First-principles data

Task: estimate the DFT (PBEsol) result for rhombohedral NiSc₂SiO₆ in No. 148.
Answer: net magnetization 0.2 μB/atom

Q: What does DFT-LDA give for tetragonal CoNi₂Ge₃ in No. 123?
A: The net magnetization is 0.1 μB/atom.

Q: What does HSE12s give for orthorhombic LiInMn₂Sn₂ in No. 74?
A: The net magnetization is 1.5 μB/atom.

Q: What does rev-vdW-DF2 give for CsCl-type MnPd (-1.2% biaxial strain in the (001) plane) (remark: not the ground state)?
A: The net magnetization is 2.2 μB/atom.

Task: estimate the HSE06 hybrid DFT result for monoclinic Mn₂GaC in No. 12.
Answer: net magnetization 1.6 μB/atom

Q: What does HISS give for rhombohedral KLu₂FeO₆ in No. 148?
A: The net magnetization is 0.3 μB/atom.

Q: What does OFR2 give for Ni5PtCo2 in I4/mmm?
A: The net magnetization is 0.9 μB/atom.

Task: estimate the r²SCAN+D3(BJ) result for orthorhombic Ti₃V₂WRh₃Ga₃ in No. 44.
Answer: net magnetization 0.6 μB/atom

Q: What does r²SCAN+rVV10 give for Fe3Si in Fm-3m (-3.6% uniaxial strain along [110])?
A: The net magnetization is 1.7 μB/atom.
Experiment gives unstrained Fe3Si (D0_3, Fm-3m) a saturation moment per atom of 1.27 μB (6.5 K, bulk, prepared at 800 C).

Q: What does r²SCAN+rVV10 give for monoclinic NiFBr in No. 11?
A: The net magnetization is 0.7 μB/atom.

Q: What does HSE06 hybrid DFT give for rhombohedral NiO in No. 166 (-3% uniaxial strain along [1-100], other dimensions held)?
A: The net magnetization is 0.0 μB/atom.

Q: What does r2SCAN meta-GGA give for TiAg in Pmma (-2.4% biaxial strain in the (010) plane)?
A: The net magnetization is 0.7 μB/atom.

Q: What does DFT (PBEsol) give for CaCo2O6 in P-31m (+2.25% uniaxial strain along [11-20])?
A: The net magnetization is 0.4 μB/atom.

Task: estimate the DFT (PBEsol) result for Co3Ag2Ni3 in P3m1.
Answer: net magnetization 0.8 μB/atom

Task: estimate the MGGAC result for NiSnO3 in R-3.
Answer: net magnetization 0.4 μB/atom

Task: estimate the HSEsol result for NdPdGa6 in P4/mmm.
Answer: net magnetization 0.5 μB/atom

Task: estimate the vdW-DF-cx result for ScMnGe in P-62m.
Answer: net magnetization 0.9 μB/atom

Q: What does r2SCAN meta-GGA give for MnZn2CoSe4 in P-42m (+1.5% uniaxial strain along [001], other dimensions held)?
A: The net magnetization is 1.0 μB/atom.

Task: estimate the HSE06 hybrid DFT result for trigonal DyNi₂O₆ in No. 162.
Answer: net magnetization 0.7 μB/atom

Task: estimate the r2SCAN meta-GGA result for L10 IrMn in P4/mmm (+5.4% shear strain between [110] and [001]).
Answer: net magnetization 0.0 μB/atom

Task: estimate the r2SCAN meta-GGA result for hexagonal Ni₃In in No. 194.
Answer: net magnetization 0.2 μB/atom

Q: What does DFT (PBEsol) give for tetragonal La₂EuCaMg₂ in No. 139?
A: The net magnetization is 1.2 μB/atom.

Q: What does DFT (PBEsol) give for CoNiCuIn in Pmmm?
A: The net magnetization is 0.2 μB/atom.

Task: estimate the LAK result for tetragonal FePt₂Ni in No. 123.
Answer: net magnetization 1.3 μB/atom

Q: What does HSE06 hybrid DFT give for orthorhombic FeB in No. 63 (+1.2% biaxial strain in the (001) plane) (remark: doubtful: the cells may be in different spin or electronic states, so their differences needn't come from the stated change)?
A: The net magnetization is 1.4 μB/atom.
Experiment gives unstrained FeB (Pnma) a saturation moment per atom of 0.56 μB (extrapolated to 0 K).

Q: What does DFT (PBEsol) give for full-Heusler MnCo₂Sn (+3% uniaxial strain along [110], other dimensions held)?
A: The net magnetization is 1.3 μB/atom.
Measurements on MnCo2Sn (Fm-3m) find a net moment of 1.26 μB/atom (at 5 K, by SQUID magnetometry, on a polycrystal).

Task: estimate the HSE06 hybrid DFT result for ZrTiRu2N4 in Pmmm.
Answer: net magnetization 0.1 μB/atom

Task: estimate the DFT-LDA result for tetragonal Nb₂MoCo in No. 123 (+3.6% uniaxial strain along [001]).
Answer: net magnetization 0.0 μB/atom

Q: What does DFT (PBEsol) give for LaYCo2 in Amm2?
A: The net magnetization is 0.2 μB/atom.

Task: estimate the PBEsol+SOC result for trigonal AgCuF₆ in No. 149.
Answer: net magnetization 0.0 μB/atom

Q: What does DFT-LDA give for TiPtS3Se in P3m1?
A: The net magnetization is 0.0 μB/atom.

Q: What does r2SCAN meta-GGA give for monoclinic Sr₂RuCdO₆ in No. 12?
A: The net magnetization is 0.2 μB/atom.